Computed values

Q: What does DFT-HSE06 give for CaZnGa2 (R-3m)?
A: The Debye temperature Θ_D from the average sound velocity is 307.1 K.

Q: What does DFT-r2SCAN give for FrRb2TaO4 (I-42m) (-2% biaxial strain in the (001) plane)?
A: The minimum optical phonon frequency ω_min at the Γ point (imaginary modes negative) is -39.56 cm^-1, the ε_∞ (isotropic average) is 2.723, the n_avg (long-wavelength limit, mean over directions) is 1.650 and the birefringence (n_e − n_o) is -0.014.

Q: What does DFT-r2SCAN give for MgAuCu2 (I4/mmm)?
A: The phonon resistivity ρ_ph perpendicular to c at T = 300 K is 4.416 micro-ohm cm, the ρ_ph(300 K) along c is 3.804 micro-ohm cm, the total EPC strength λ is 0.236 and the electron mean free path at 300 K is 20.76 nm.

Q: What does DFT-r2SCAN give for LaCo2Si2 (Fmmm)?
A: The cell length a is 5.570 angstrom, the b lattice parameter is 5.572 angstrom, the lattice constant c is 10.33 angstrom, the D_calc is 6.482 g cm⁻³, the average nearest-neighbor distance is 2.444 angstrom and the mean bond length at the Co site for 4-fold coordination is 2.269 angstrom.

Q: What does DFT-r2SCAN give for GaAlN2 (Cm) (+1.5% uniaxial strain along [100])?
A: The static relative permittivity is 9.1.

Q: What does MACE-MPA-0 (machine-learned potential) give for Mg2CaBN3 (P6_3/mmc) (-0.5% biaxial strain in the (0001) plane)?
A: The minimum optical phonon frequency ω_min at the Γ point (imaginary modes negative) is 62.57 cm^-1.

Task: estimate the DFT-PBEsol result for BeCd2ZnTe4 (R3m).
Answer: Debye temperature Θ_D from the average sound velocity 197.7 K

Task: estimate the DFT-r2SCAN result for GaSc2BP4 (Pm).
Answer: minimum optical phonon frequency ω_min at the Γ point (imaginary modes negative) 64.29 cm^-1

Task: estimate the DFT-PBEsol result for CaZrGa (P4/nmm).
Answer: atomic volume 24.7 Å³ per atom

Task: estimate the DFT-PBEsol result for In2S3 (C2/m) (+2% biaxial strain in the (001) plane).
Answer: atomic volume 23.4 Å³ per atom
Measurements on unstrained In2S3 (R-3c) find a volume of 21.83 Å³/atom (diffraction).

Task: estimate the optB88-vdW result for Ti2CoAl3 (R-3m) (at 2 GPa).
Answer: D(E) averaged from about 0.2 eV below to about 0.2 eV above E_F 1.028 states/eV per atom

Task: estimate the DFT-r2SCAN result for K2HOCl (P2_1/m).
Answer: atomic volume 21.0 Å³ per atom